gamma-In2S3; PBE+D3(BJ) (remark: without LO-TO splitting); highest-frequency Γ mode without LO–TO splitting 291 1/cm [expt.: In2S3 (tetragonal defect spinel, I41/amd): highest zone-centre phonon = 367 cm⁻¹ (Raman scattering)]
Ni3Sb (space group #221); DFT (r2SCAN) (remark: without LO-TO splitting); highest-frequency Γ mode without LO–TO splitting 249 1/cm
MoHfCN (space group #156); PET-OMat-S (machine-learned potential) (remark: without LO-TO splitting); highest-frequency Γ mode without LO–TO splitting 728 1/cm
InTe (space group P63/mmc); r2SCAN+rVV10 (remark: without LO-TO splitting); highest-frequency Γ mode without LO–TO splitting 207 1/cm
AlInSb2 (space group #115), -2.25% equibiaxial strain in (001); DFT (PBE) (remark: without LO-TO splitting); highest-frequency Γ mode without LO–TO splitting 309 1/cm
WSiGe (space group #153); MACE-MPA-0 (machine-learned potential) (remark: without LO-TO splitting); highest-frequency Γ mode without LO–TO splitting 327 1/cm
cubic K2SiF6 (space group #225), (001)-plane biaxial strain: +3%, cell clamped out of plane; DFT (PBE) (remark: without LO-TO splitting); highest-frequency Γ mode without LO–TO splitting 696 1/cm [expt.: unstrained K2SiF6 (cubic, Fm-3m): highest zone-centre phonon = 722 cm⁻¹ (powder, infrared and INS)]
Al2AsSb (space group #160), +1% equibiaxial strain in (11-20); PET-OMAD-S (machine-learned potential) (remark: without LO-TO splitting); highest-frequency Γ mode without LO–TO splitting 342 1/cm
beta-TeO3, shear strain of +1.12% between the [0001] and [11-20] directions; DFT (PBEsol) (remark: without LO-TO splitting); highest-frequency Γ mode without LO–TO splitting 787 1/cm
TaPbAsO6 (space group #149); MACE-MPA-0 (machine-learned potential) (remark: without LO-TO splitting); highest-frequency Γ mode without LO–TO splitting 715 1/cm
HgPbS2 (space group #156); PET-OMat-S (machine-learned potential) (remark: without LO-TO splitting); highest-frequency Γ mode without LO–TO splitting 242 1/cm
B2 RhY (space group #221); DFT (PBEsol) (remark: without LO-TO splitting); highest-frequency Γ mode without LO–TO splitting 146 1/cm
Mg2Sb (space group #225); PET-OMAD-S (machine-learned potential) (remark: without LO-TO splitting); highest-frequency Γ mode without LO–TO splitting 176 1/cm
Au2Li (space group #164); DFT (PBEsol) (remark: without LO-TO splitting); highest-frequency Γ mode without LO–TO splitting 411 1/cm
AlGa2InSb4 (space group #8); DFT (PBEsol) (remark: without LO-TO splitting); highest-frequency Γ mode without LO–TO splitting 311 1/cm
Ti2SrBaO6 (space group #99), uniaxially strained by -1.2% along [100]; r2SCAN+D3(BJ) (remark: without LO-TO splitting); highest-frequency Γ mode without LO–TO splitting 777 1/cm